Calculated properties

Au2TeO3 [Pma2]
functional: r²SCAN
computed direct band gap: 1.010 eV

BiAgPI [#160]
functional: PBE+D3(BJ)
remark: doubtful
second-order elastic constant C44: 6.89 GPa
ν (Hill average): 0.403
longitudinal sound speed in the polycrystalline material: 2.961 km s⁻¹
isotropic aggregate VS: 1.194 km s⁻¹
Debye characteristic temperature from elastic data: 135.8 K

SnCo2GdGe [#107]
functional: PBE
heat of formation: -0.43 eV atom⁻¹

TaHfVC3 [#164], uniaxially strained by +1.6% along [0001]
functional: PBE
N(E) within ~0.4 eV of EF: 0.356 states/eV per atom
total energy per atom referenced to zero strain: 3.562 meV/atom
σ (uniaxial, tension positive): 6.842 GPa

SnSbBr [#156]
functional: LDA
mean atomic volume: 30.1 Å3/atom

La2Mg3Cd5 [Amm2]
functional: PET-OMat-S (machine-learned potential)
heat of formation: -0.19 eV atom⁻¹

Co2Dy3Ge3 [#63]
functional: PBE
heat of formation: -0.72 eV atom⁻¹

Ti2ZrBa3O9 [#25], under 10 GPa
functional: PBEsol
mean atomic volume: 12.6 Å3/atom

WTaS4 [#187], fixed TaWSe4 cell
functional: LDA+SOC
N(E) within ~0.2 eV of EF: 0.407 states/eV per atom

SnFe3 [#194], opposite spins on successive (0001) layers
functional: r²SCAN
N(E) within ~0.2 eV of EF: 0.727 states/eV per atom
largest single-site spin moment (m_max): 2.506 μ_B
lab value: SnFe3 (P63/mmc): ordered moment = 2.2 μB (for Fe, saturation magnetisation)

ScB5As6 [Amm2]
functional: r2SCAN+rVV10
N(E) within ~0.4 eV of EF: 0.335 states/eV per atom

PtCu4Fe5 [#123]
functional: PET-OMat-S (machine-learned potential)
mean atomic volume: 12.3 Å3/atom

AgMgP [#62]
functional: PBE
mean atomic volume: 17.7 Å3/atom

AlIn3N4 [#6]
functional: LAK
reciprocal of the direction-averaged inverse hole effective mass: 0.364 m₀

InGaSe2 [P63mc]
functional: HSEsol
computed direct band gap: 1.123 eV

Ba4HfCr3O12 [Cmmm]
functional: PBE+U
total magnetic moment per atom: 0.30 Bohr magnetons per atom

TiAl2PbO6 [#155], under 6 GPa
functional: r²SCAN
mean atomic volume: 10.0 Å3/atom

ZnTe [F-43m]
functional: PBEsol
remark: doubtful
static k value: 11.4
lab value: static permittivity = 9.7

Cu4CdMnSi2Se8 [#6]
functional: PBE
remark: doubtful: it includes the strain energy of another functional's geometry
heat of formation: -0.34 eV atom⁻¹

Zn3S4 [#227], fixed Co3S4 cell
functional: PBE
N(E) within ~0.4 eV of EF: 0.515 states/eV per atom

CdZnSeTe [R3m], +1.2% biaxial strain in the (10-10) plane
functional: PBE
min. optical phonon freq. at Γ (imag. as negative): -99.15 1/cm

SnGeS2 [Pmn21]
functional: rev-vdW-DF2
a: 3.851 Å
b: 10.89 Å
c: 4.324 Å
density: 4.677 g/cm^3
mean nearest-neighbour distance: 2.556 Å

Zn6MgO7 [#160]
functional: PBEsol
computed direct band gap: 0.779 eV

V2Nd2O7 [#227], under biaxial strain of -1.5% in the (001) plane
functional: PBEsol
total magnetic moment per atom: 0.73 Bohr magnetons per atom

SnSiO4 [#216], under 5 GPa
functional: r²SCAN
electron band mass: 0.53 m₀

GaInN2 [#156], under biaxial strain of +0.75% in the (0001) plane
functional: GW (G0W0@PBE)
computed direct band gap: 1.095 eV
lab value: In0.5Ga0.5N (alloy, wurtzite, P63mc): band gap = 1.75 eV (film, 295 K, optical absorption)

rhombohedral BiAlO3 [R3c], +2% biaxial strain in the (0001) plane
functional: PBE0@PBE
computed direct band gap: 5.039 eV

Mg6S3SeTe2 [#156]
functional: PBE
computed direct band gap: 1.393 eV

Ga2NP [#164]
functional: rev-vdW-DF2
heat of formation: 0.25 eV atom⁻¹

Al4CuNi3 [#123]
functional: EAM (force field)
mean atomic volume: 13.4 Å3/atom

Ni2GeSi [#31], fixed Pd2GeSi cell
functional: SCAN
N(E) within ~0.2 eV of EF: 0.390 states/eV per atom

Cu6Gd2As5 [#139]
functional: PBE+U
heat of formation: -0.41 eV atom⁻¹